[r2SCAN] cesium zirconium arsenide CsZr2As3 in R-3m, No. 166: volume = 26.2 Å³/atom
[r2SCAN+U] bismuth copper oxide BiCu31O48 in R3, No. 146: volume = 9.6 Å³/atom
[r2SCAN] Be5TiN4 in R3m: volume = 7.2 Å³/atom
[r2SCAN] NaPbBi7Si6O24 in P3, No. 143: volume = 14.4 Å³/atom
[r2SCAN] HfSnB in R-3m: volume = 16.6 Å³/atom
[r2SCAN+rVV10] CdIn30TcSe40S8 in P1, No. 1: volume = 25.0 Å³/atom
[r2SCAN] samarium technetium germanide SmTcGe in P4/nmm, No. 129: volume = 20.4 Å³/atom
[r2SCAN] Mg4Ta6Mo6InGeC9 in P1, No. 1: volume = 13.8 Å³/atom
[rev-vdW-DF2] HgC12F23 in P-1, No. 2: volume = 13.6 Å³/atom
[r2SCAN] GdLu7Mo12O48 in P1: volume = 16.2 Å³/atom
[r2SCAN] Fe4BAs2 in I4/mcm, No. 140: volume = 12.2 Å³/atom
[rev-vdW-DF2] tungsten germanide W2Ge in P4/nmm, No. 129: volume = 15.5 Å³/atom
[r2SCAN] HgZnGa3As3Se2 in P1: volume = 23.9 Å³/atom
[r2SCAN] Ti2GeN in P63/mmc, No. 194: volume = 12.7 Å³/atom
[r2SCAN] Ba9Sr2Si4O19 in I4mm, No. 107: volume = 18.7 Å³/atom
[r2SCAN] silver lead niobium oxide AgPb2Nb3O10 in P3m1, No. 156: volume = 13.9 Å³/atom
[HSEsol] La2PN in R-3m, No. 166: volume = 22.2 Å³/atom
[r2SCAN] wolframite-type InTaO4: volume = 12.1 Å³/atom [observed: volume = 11.98 Å³/atom (diffraction)]
[HSE06] B1 LaP: volume = 27.7 Å³/atom [observed: volume = 27.34 Å³/atom (diffraction)]
[r2SCAN+U] lead vanadium oxide Pb3V2O9 in P21/m, No. 11: volume = 15.2 Å³/atom
[r2SCAN+U] barium bismuth cobalt oxide Ba2BiCoO6 in I4/mmm, No. 139: volume = 14.1 Å³/atom
[r2SCAN] nickel copper germanide NiCuGe2 in Pmma, No. 51: volume = 14.4 Å³/atom
[r2SCAN] palladium copper silicide Pd5Cu2Si in Pbam, No. 55: volume = 13.7 Å³/atom
[r2SCAN+rVV10] Ba20OTe19 in P-1, No. 2: volume = 42.8 Å³/atom